Calculated properties

## CsLaPb2O6 (P4/mmm)
SevenNet-0 (machine-learned potential) results
volume per atom: 16.2 Å³/atom

## K2TlNbO4 (I-42m)
MS-PBEl results
remark: doubtful
reciprocal of the direction-averaged inverse hole effective mass: 1.651 m_e

## Co2AgNi (P4/mmm)
MACE-MPA-0 (machine-learned potential) results
remark: without LO-TO splitting
highest-frequency Γ mode without LO–TO splitting: 234 1/cm

## InSnO3 (P-31m)
r²SCAN results
formation energy per atom: -1.62 eV/atom

## Zn2Si2PSb2As (C2), +4.5% biaxial strain in the (001) plane
GGA-PBEsol results
E(ε) − E(0): 33.41 meV per atom
mean in-plane normal stress in the tension-positive convention: 4.809 GPa

## Cr3C2 (P4/mbm), +0.5% biaxial strain in the (110) plane
r²SCAN results
volume per atom: 8.4 Å³/atom
measured: unstrained Cr3C2 (Pnma): volume = 8.98 Å³/atom (diffraction)

## Cu6Pb (R-3m)
GGA-PBEsol results
volume per atom: 13.6 Å³/atom

## CdHg4SeTe4 (Imm2)
DFT-LDA results
volume per atom: 32.3 Å³/atom